r²SCAN run on Sc₂Mo₃ in I4/mmm finished: volume = 18.7 Å³ per atom
r²SCAN run on Zn₂GaAsN₄ in I4̄2m finished: volume = 11.3 Å³ per atom
r2SCAN+rVV10 run on Zn₃AlAs₃ in C2/m finished: volume = 20.9 Å³ per atom
r²SCAN run on ordered Ba₀.₅Ca₀.₅Sn₂ in R3̄m finished: volume = 34.1 Å³ per atom
r2SCAN+rVV10 run on IrIBr₂ in C2/m, spin polarisation off finished: volume = 28.3 Å³ per atom
r2SCAN+rVV10 run on LaPdCu2 in Cmcm finished: volume = 18.1 Å³ per atom
r²SCAN run on Zn₂InRuO₆ in R3 finished: volume = 11.0 Å³ per atom
r2SCAN+rVV10 run on NbSeF2 in Immm finished: volume = 18.6 Å³ per atom
r²SCAN run on MnCoIr2 in I4/mmm finished: volume = 13.3 Å³ per atom
r²SCAN run on Sr₂ZnGeS₅ in C2/c finished: volume = 24.5 Å³ per atom
r²SCAN run on SrYO₂ in P2₁/m finished: volume = 18.6 Å³ per atom
r2SCAN+rVV10 run on Bi₂Te₃ in C2/m, spin polarisation off finished: volume = 35.2 Å³ per atom [measured: Bi2Te3 (R-3m): volume = 33.95 Å³/atom (diffraction)]
r2SCAN+rVV10 run on CoGa₂Se₃ in P1̄ finished: volume = 23.0 Å³ per atom
r²SCAN run on In3Mo4N8 in Pmma finished: volume = 11.4 Å³ per atom
PBEsol run on TiNi in P31m finished: volume = 13.1 Å³ per atom [measured: TiNi (P21/m): volume = 13.73 Å³/atom (diffraction)]
r²SCAN run on FeRuO₄ in Cmmm finished: volume = 10.3 Å³ per atom
r2SCAN+rVV10 run on GeSbSe₄ in C2/m finished: volume = 28.3 Å³ per atom
r²SCAN run on Co₃Pd₄B₃ in P6₃mc finished: volume = 11.0 Å³ per atom
r2SCAN+rVV10 run on Pb₂O₃ in P2₁/c finished: volume = 15.3 Å³ per atom [measured: volume = 15.28 Å³/atom (diffraction)]
r²SCAN run on Na₃Os₅Pb₂ in P4/nmm finished: volume = 24.7 Å³ per atom
HSE06 run on Na₃LaOs₂Si₂O₁₂ in P2₁ finished: volume = 12.6 Å³ per atom
r²SCAN run on Ta2BC in Cmcm finished: volume = 11.3 Å³ per atom
r²SCAN run on Mo2CoNiPt3 in Cm finished: volume = 14.0 Å³ per atom
r²SCAN run on GeRuO₃ in P3̄m1 finished: volume = 11.7 Å³ per atom
r2SCAN+U+rVV10 run on PbTiO₂ in C2/m finished: volume = 16.4 Å³ per atom
r²SCAN run on OsV2O6 in P-421m finished: volume = 10.1 Å³ per atom
r2SCAN+rVV10 run on HfO(CO₃) in P2₁/c, spin polarisation off finished: volume = 11.7 Å³ per atom
r²SCAN run on ZrOS in P6̄2m finished: volume = 13.6 Å³ per atom [measured: ZrOS (P213): volume = 15.40 Å³/atom (diffraction)]
r²SCAN run on Tc₅RuSb in P2₁/m finished: volume = 16.4 Å³ per atom
HSEsol run on CsInI4 in P21/c finished: volume = 46.6 Å³ per atom [measured: volume = 47.41 Å³/atom (diffraction)]
r2SCAN+rVV10 run on Mg₃O₂(TeO₃) in Pmn2₁ finished: volume = 12.4 Å³ per atom
OFR2 run on Mn₂Al in I4/mmm finished: volume = 11.2 Å³ per atom